DFT results

| compound | space group | method | V/N [Å^3/atom] | experiment |
|---|---|---|---|---|
| ScTlS2 | P63/mmc, #194 | r²SCAN | 23 | - |
| HfZr2CN2 | I4mm, #107 | GGA-PBE | 12 | - |
| LiBiO3 | R-3, #148 | r2SCAN+D4 | 12 | - |
| Ba2ZrTiO6 | Fm-3m | GGA-PBE | 14 | - |
| Ge2Hf3SiN8 | Pm, #6 | PET-OMAD-S (machine-learned potential) | 14 | - |
| Ta4N4SeS3 | I4mm, #107 | PET-OMat-S (machine-learned potential) | 13 | - |
| BaSrPb2O6 | Imm2, #44 | MACE-MPA-0 (machine-learned potential) | 16 | - |
| Ru | - | PET-OMat-S (machine-learned potential) | 14 | volume 13.55 Å³/atom (diffraction) |
| InAlO3 | R3c, #161 | SevenNet-0+D3(BJ) (machine-learned potential) | 10 | - |
| Zn3HgTe4 | P-43m | MACE-MPA-0 (machine-learned potential) | 32 | - |
| LaCuOS | P-6m2 | GGA-PBE | 21 | LaCuOS (P4/nmm): volume 17.00 Å³/atom (diffraction) |
| HfTiO4 | C2, #5 | GGA-PBEsol | 13 | - |
| PbSnOF2 | Pmmn | GGA-PBEsol | 18 | - |
| InGa2P2Sb | I-4m2, #119 | GGA-PBEsol | 25 | - |
| NaCuCl2 | P3m1 | r2SCAN+D3(BJ) | 23 | - |
| MgSnO3 | C2/m, #12 | GGA-PBE | 12 | - |